{"compound": "FeMnCoO₄", "space_group": "#62", "method": "r2SCAN+U", "calculated electronic band gap [eV]": 0.40}
{"compound": "CuK₅Sb₂", "space_group": "#166", "method": "r2SCAN", "formation energy per atom [eV/atom]": -0.49}
{"compound": "PbPdLu", "space_group": "#216", "method": "r2SCAN", "ρ_calc [g/cc]": 11.26, "energy above the convex hull of competing phases [meV/atom]": -16, "cohesive energy [eV/atom]": 4.48, "D(EF) [per eV per atom]": 0.84}
{"compound": "FeRa₃O₅", "space_group": "#97", "method": "r2SCAN", "formation energy per atom [eV/atom]": -2.40}
{"compound": "MgCsF₃", "space_group": "#166", "method": "r2SCAN", "atomic volume [A^3/atom]": 16.1}
{"compound": "chalcopyrite CuBSe2", "space_group": "I-42d", "method": "the RPA on the volume (on PBEsol's orbitals)", "volume in the random-phase approximation [A^3/atom]": 16.86}
{"compound": "Li3YCl6", "space_group": "R3", "method": "r2SCAN+rVV10", "ρ_calc [g/cc]": 2.53, "energy above the convex hull of competing phases [meV/atom]": 12, "cohesive energy [eV/atom]": 4.05}
{"compound": "heterosite FePO₄", "method": "r2SCAN+U", "maximum atomic magnetic moment μ_max [μB]": 3.97, "magnetisation μ0M [T]": 0.00, "min(E_non-FM) − EFM [meV per magnetic atom]": -56.3, "lab value": "ordered moment 4.15 μB (for Fe, at 2 K, by neutron diffraction, on a powder)"}
{"compound": "PtNaRbSe₂", "space_group": "#36", "method": "r2SCAN+rVV10", "atomic volume [A^3/atom]": 26.0}
{"compound": "Cu3PS4", "space_group": "I-42m", "method": "r2SCAN", "first-step O₂ uptake by mass [%]": 12.6}
{"compound": "Ru₂ScSi₂", "space_group": "#57", "method": "r2SCAN", "min(E_non-FM) − EFM [meV per magnetic atom]": -11}
{"compound": "defect chalcopyrite In₂ZnSe₄", "system": "start: r²SCAN", "method": "G0W0 from r2SCAN", "lowest direct Eg^QP (G0W0 from r2SCAN) [eV]": 2.22, "Eg,dir − Eg (G0W0 on r2SCAN) [eV]": 0.00, "lab value": "smallest direct gap 1.82 eV (thiogallate, 300 K, optical)"}
{"compound": "Ni₇O₈", "space_group": "#65", "method": "r2SCAN+U", "formation energy per atom [eV/atom]": -1.10}
{"compound": "ordered Cs₀.₅Rb₀.₅Se", "space_group": "#44", "method": "r2SCAN", "ρ_calc [g/cc]": 3.40, "energy above the convex hull of competing phases [meV/atom]": 19, "cohesive energy [eV/atom]": 2.73}
{"compound": "BiZnNa", "space_group": "#129", "method": "the RPA on formation and cohesion (on PBEsol's orbitals)", "RPA atomization energy per atom [eV/atom]": 1.81, "RPA formation energy [eV/atom]": -0.28}
{"compound": "Hg2GeSe4", "space_group": "I-4", "method": "r2SCAN", "high-frequency dielectric constant ε∞ (r2SCAN)": 9.43}
{"compound": "AlAg₄Eu", "space_group": "#187", "method": "r2SCAN", "maximum atomic magnetic moment μ_max [μB]": 6.89, "magnetisation μ0M [T]": 0.67, "unsigned degree of spin polarisation at EF [%]": 29, "min(E_non-FM) − EFM [meV per magnetic atom]": 5}
{"compound": "BeHBO3", "space_group": "P21", "method": "PBE", "calculated Eg (direct) [eV]": 6.66}
{"compound": "CsCl-type IrY", "method": "r2SCAN", "magnetic moment [μB/atom]": 0.00}
{"compound": "PaMg2", "space_group": "I4/mmm", "method": "r2SCAN", "remark": "the magnetic order is undecided", "maximum atomic magnetic moment μ_max [μB]": 0.85, "magnetisation μ0M [T]": 0.18, "unsigned degree of spin polarisation at EF [%]": 38, "min(E_non-FM) − EFM [meV per magnetic atom]": 3.9}
{"compound": "Zr₃Y₂Si₄", "space_group": "#14", "method": "r2SCAN", "ρ_calc [g/cc]": 5.15, "energy above the convex hull of competing phases [meV/atom]": -27, "cohesive energy [eV/atom]": 5.83, "D(EF) [per eV per atom]": 0.61}
{"compound": "Pb₃La₅I", "space_group": "#193", "method": "PBE", "ρ_calc [g/cc]": 7.89, "energy above the convex hull of competing phases [meV/atom]": -21, "cohesive energy [eV/atom]": 4.24, "D(EF) [per eV per atom]": 0.75}
{"compound": "OsGaO₄", "space_group": "#113", "method": "r2SCAN", "ρ_calc [g/cc]": 8.60, "cohesive energy [eV/atom]": 5.22}
{"compound": "Mg₂GeSe₄", "space_group": "#62", "method": "HSEsol", "atomic volume [A^3/atom]": 23.4}